Compound & Space group & Case & observed & Method & Remark & Cell volume per atom [Å³/atom] \\
\hline
Ag2CuSn & Pmm2 & - & - & PBE & - & 18 \\
Mg2SnSiAs4 & I-4 & -3% biaxial strain in the (110) plane & - & PBEsol & - & 25 \\
In4SeS3 & P1 & -0.75% biaxial strain in the (001) plane & - & PBE+D3(BJ) & - & 24 \\
LiNbBr3 & P63/mmc, No. 194 & - & - & revPBE & - & 34 \\
ordered GeS0.5Se0.5 & Pmn21, No. 31 & under biaxial strain of +0.8% in the (010) plane & - & rev-vdW-DF2 & - & 23 \\
InGaN2 & P-4m2 & - & - & LDA & - & 13 \\
Ti4CN & I-4m2, No. 119 & -2% uniaxial deformation along [100] & - & PBEsol & - & 13 \\
CaZn2 & P6/mmm & +2% biaxial strain in the (0001) plane & - & MACE-MPA-0 (machine-learned potential) & - & 23 \\
pyrite-type osmium diselenide & - & - & volume = 17.52 Å³/atom (diffraction) & PBEsol & - & 17 \\
NbNiAl2 & I-4m2, No. 119 & - & - & revTPSS & - & 14 \\
SiO2 & P6222 & - & volume = 13.23 Å³/atom (diffraction) & PBE & - & 14 \\
CeNiPdAl3 & P63/mmc & - & - & PBEsol & - & 17 \\
Pb2GaSbO6 & P4/mmm, No. 123 & - & - & PBEsol & - & 13 \\
B5P3AsSb & R3m & - & - & PET-OMAD-S (machine-learned potential) & - & 13 \\
In3AlSb2P2 & Amm2, No. 38 & - & - & PBE & - & 30 \\
alpha-plumbic oxide & - & - & volume = 13.49 Å³/atom (diffraction) & optB88-vdW & doubtful: it relaxed to a cell whose proportions differ from the given one's by over 8% & 14 \\
In2GaP3 & Imm2 & - & - & MACE-MPA-0 (machine-learned potential) & - & 25 \\
TiSnS4 & P3m1, No. 156 & under 1.5 GPa pressure & - & MACE-MPA-0+D3(BJ) (machine-learned potential) & - & 20 \\
WSSe & R3m, No. 160 & - & - & r²SCAN+D3(BJ) & - & 19 \\
ordered GaAs0.5Sb0.5 & Pmm2, No. 25 & - & - & PBE & - & 27 \\
SrHf3O6 & P4/mmm & - & - & MACE-MPA-0 (machine-learned potential) & - & 14 \\
AgSeVO5 & Pbcm & - & - & MACE-MPA-0 (machine-learned potential) & - & 14 \\
Ga2Al2P3As & Cm, No. 8 & +1% uniaxial deformation along [001] & - & PBE & - & 22 \\
Hf4CP4 & I4/mmm, No. 139 & under biaxial strain of -3.6% in the (001) plane & - & PBEsol & - & 23 \\
ScCu2 & I4/mmm, No. 139 & - & - & PW91 & - & 15 \\
Y2MnO4 & Cmce, No. 64 & - & - & PBE+U & - & 14 \\
AlB2-type tantalum diboride & - & - & volume = 8.81 Å³/atom (diffraction) & PBE & - & 9 \\
RuPtGeSi & P21, No. 4 & under biaxial strain of -1.5% in the (010) plane & - & PBE & - & 14 \\
ordered Cd0.25Zn0.75S & P3m1, No. 156 & under biaxial strain of +1.5% in the (0001) plane & - & PBEsol & - & 21 \\
WSe3 (tungsten triselenide) & P-421m, No. 113 & under biaxial strain of -1.6% in the (001) plane & - & PBE+D3(BJ) & - & 33 \\
ordered Sn0.125Si0.875C & R3m, No. 160 & - & - & PBEsol & - & 11 \\
wurtzite cadmium(II) telluride & - & Cmc21 symmetry before relaxation & CdTe (F-43m): volume = 34.01 Å³/atom (diffraction) & MACE-MPA-0 (machine-learned potential) & - & 37 \\